Computed values

Formula  Space group  System  Theory  Remark  Result  measured
cubic Ca$_{3}$GeO$_{5}$  P-43m  (001)-plane biaxial strain: -1.5%, cell clamped out of plane  HSE06 hybrid DFT  -  average electron effective mass 0.42 m_e  -
SnGe7C2  I-4m2  +1.5% uniaxial strain along [100], other dimensions held  r2SCAN meta-GGA  -  average nearest-neighbor distance 2.267 Å; minimum first-shell distance around Ge 2.134 Å; longest Ge–neighbour distance in the first coordination sphere 2.407 Å  -
orthorhombic Pt$_{8}$Cu$_{3}$AgGa$_{4}$  Immm  P = 2.5 GPa  LDA (VWN)  -  calculated energy band gap 0.0 eV  -
trigonal NiCuAl$_{4}$  P3m1  -  MS-B86bl  -  calculated energy band gap 0.0 eV  -
hexagonal VSe  P6$_{3}$/mmc  -2.4% (10-10) biaxial strain  DFT (PBEsol)  not the ground state  cell volume per atom 16 A^3/atom  unstrained VSe (P63/mmc): volume = 16.59 Å³/atom (diffraction)
monoclinic PbCd$_{2}$ZnSe$_{4}$  Cm  +0.8% (010) biaxial strain  B3LYP  -  calculated smallest direct gap 2.151 eV  -
BeMg2SeTe2  Imm2  -1.2% biaxial strain in the (010) plane  GLLB-SC  -  calculated smallest direct gap 3.070 eV  -
trigonal SrGaSiH  P3m1  +1.2% (10-10) biaxial strain  HSE06 hybrid DFT  doubtful: two programs disagree under PBEsol  average nearest-neighbor distance 2.111 Å; minimum first-shell distance around Ga 1.759 Å; longest Ga–neighbour distance in the first coordination sphere 1.759 Å  -
orthorhombic Ga$_{4}$Al$_{3}$N$_{3}$As$_{4}$  Imm2  -  r2SCAN0  -  calculated energy band gap 1.6 eV  -
Zr3TiPd12  P-3m1  -  r2SCAN meta-GGA  -  density of electronic states g(E) within roughly 0.4 eV on either side of the Fermi level 0.256 states/eV per atom  -
MnCo2Ge  Fm-3m  -3% biaxial strain in the (001) plane  PBEsol+SOC  doubtful: the average over energy may be far from the value at the Fermi level itself, and can even change the other way  density of electronic states g(E) within roughly 0.2 eV on either side of the Fermi level 0.412 states/eV per atom  -
tetragonal PdIn$_{5}$  P4/mmm  -  HSE06 hybrid DFT  -  calculated energy band gap 0.0 eV  -